Computed values

At the GGA-PBEsol level, sodium carbodiimide in No. 12 shows a volume per atom of 12.9 Å³ per atom. At the HISS+SOC level, SrLaKSSe2 in No. 63 shows a volume per atom of 60.8 Å³ per atom. At the CHGNet 0.3.0 (machine-learned potential) level, cubic distrontium silicide in No. 225 (+1.6% equibiaxial strain in (001)) shows a volume per atom of 37.4 Å³ per atom. In experiments on unstrained Sr2Si (Pnma), the volume is 33.35 Å³/atom (diffraction). According to GGA-PBEsol, KLiPdCl6 in P312 has a volume per atom of 26.2 Å³ per atom. At the r²SCAN level, strontium metavanadate in No. 12 shows a volume per atom of 13.1 Å³ per atom. As measured, SrV2O6 (Pnma) has a volume of 12.49 Å³/atom (diffraction). According to r²SCAN, TiVMoCo in F-43m has a volume per atom of 13.5 Å³ per atom. At the HSE06+D3 level, HgTeSe2 in No. 12 shows a volume per atom of 27.9 Å³ per atom. According to PET-OMAD-S (machine-learned potential), ordered Ta0.5Nb0.5As0.5P0.5 in No. 25 has a volume per atom of 16.3 Å³ per atom.